1. Cu3Au-type MnPt3: PBEsol+SOC magnetic moment 1.04 μ_B/atom [experiment: net moment 1.01 μB/atom (give or take 0.08, on a bulk sample)]
2. CaMn2As2 (P-3m1): r²SCAN (remark: not the ground state) magnetic moment 1.97 μ_B/atom
3. orthorhombic intermetallic TaCo5 (No. 65): PBEsol+SOC magnetic moment 0.83 μ_B/atom
4. trigonal chromium cadmium aluminum fluoride CrCdAlF6 (No. 149), on the lattice of CrCdInF6: LDA (remark: doubtful: it relaxed to a cell whose proportions differ from the given one's by over 8%) magnetic moment 0.33 μ_B/atom
5. D019 WCo3 (P63/mmc), -1% biaxial strain in the (0001) plane: PBEsol+SOC magnetic moment 0.20 μ_B/atom
6. tetragonal intermetallic MnFe2Ni (No. 139): r²SCAN (remark: doubtful: it relaxed to a cell whose proportions differ from the given one's by over 8%) magnetic moment 2.43 μ_B/atom
7. MnSF (P3m1): rVV10 (remark: not the ground state) magnetic moment 1.33 μ_B/atom
8. Gd3Te2Se (P-3m1): LDA (VWN) (remark: not the ground state) magnetic moment 3.39 μ_B/atom